With rev-vdW-DF2, we obtain for hexagonal AlTiGeN [P-6m2] (-2% biaxial strain in the (0001) plane) a volume per atom of 16 Å³ per atom.
Calculations on trigonal indium(III) oxide [P3_121] (-1% biaxial strain in the (11-20) plane) with GGA-PBEsol yield a volume per atom of 12 Å³ per atom. Measurements on unstrained In2O3 (R-3c) find a volume of 12.61 Å³/atom (diffraction).
With GGA-PBE, we obtain for hexagonal CsCuI3 [P6_3/mmc] a volume per atom of 39 Å³ per atom.
With MACE-MPA-0 (machine-learned potential), we obtain for rhombohedral Lu2ScAlO6 [R-3] (R-3 order with 64% unlike pairs) a volume per atom of 12 Å³ per atom.
With rev-vdW-DF2, we obtain for alpha-cristobalite-like carbon dioxide [P4_12_12] a volume per atom of 8 Å³ per atom. In the lab, CO2 (Pa-3) shows a volume of 14.82 Å³/atom (150 K, diffraction).
With GGA-PBEsol, we obtain for orthorhombic MnWC2 [Amm2] a volume per atom of 9 Å³ per atom.
With PET-OMat-S (machine-learned potential), we obtain for orthorhombic Co3Ni3Cd2N2 [Pmmm] a volume per atom of 11 Å³ per atom.
With GGA-PBEsol, we obtain for TiWCo3Al3 [R-3m] a volume per atom of 13 Å³ per atom.
Calculations on GeGa2Te4 [I-4m2] with GGA-PBE yield a volume per atom of 28 Å³ per atom.
With PET-MAD-S 1.6 (machine-learned potential), we obtain for Na4SnO4 [P-1] (-1.5% uniaxial strain along [001]) a volume per atom of 15 Å³ per atom. In the lab, unstrained Na4SnO4 (P-1) shows a volume of 15.05 Å³/atom (293 K, diffraction).
Calculations on monoclinic Ta2NbAsO10 [Pm] with MACE-MPA-0 (machine-learned potential) yield a volume per atom of 14 Å³ per atom.
Calculations on tetragonal ordered W0.5Mo0.5O3 [P4cc] (+1.5% uniaxial strain along [001]) with SevenNet-0 (machine-learned potential) yield a volume per atom of 14 Å³ per atom.
With SevenNet-0 (machine-learned potential), we obtain for cubic TiW [Pm-3m] a volume per atom of 16 Å³ per atom.
With GGA-PBE, we obtain for monoclinic ordered LiTa0.5Nb0.5O3 [C2] (+1.5% uniaxial strain along [010]) a volume per atom of 13 Å³ per atom.
Calculations on monoclinic ordered In0.875Ga0.125As0.75Sb0.25 [Pm] (+1.6% biaxial strain in the (100) plane) with PET-OMat-S (machine-learned potential) yield a volume per atom of 31 Å³ per atom.
With PET-OMat-S (machine-learned potential), we obtain for K2TaBiO6 [P4/mmm] a volume per atom of 14 Å³ per atom.
With PET-OMat-S+D3(BJ) (machine-learned potential), we obtain for orthorhombic Sn2CSe6 [C222] a volume per atom of 34 Å³ per atom.
Calculations on tetragonal ordered Mg0.6Zn0.4O [I4/mmm] (at 10 GPa) with rigid-ion Morse (force field) yield a volume per atom of 9 Å³ per atom.
Calculations on monoclinic PbNiCl4 [C2/m] (-4.5% biaxial strain in the (100) plane) with rev-vdW-DF2 yield a volume per atom of 23 Å³ per atom.
With PBE+D3(BJ), we obtain for trigonal ordered In0.5Ga0.5S0.75Se0.25 [P3m1] a volume per atom of 25 Å³ per atom.
Calculations on monoclinic TiTaVSi6 [P2] with r²SCAN yield a volume per atom of 14 Å³ per atom.
Calculations on tetragonal Na2Ba2H3F3 [P-4m2] (at 12 GPa) with PBEsol+D3(BJ) yield a volume per atom of 12 Å³ per atom.
With rigid-ion Morse (force field), we obtain for monoclinic ZnGe3O7 [C2] a volume per atom of 11 Å³ per atom.
Calculations on tetragonal In3PAs2 [I-4m2] with GGA-PBE yield a volume per atom of 29 Å³ per atom.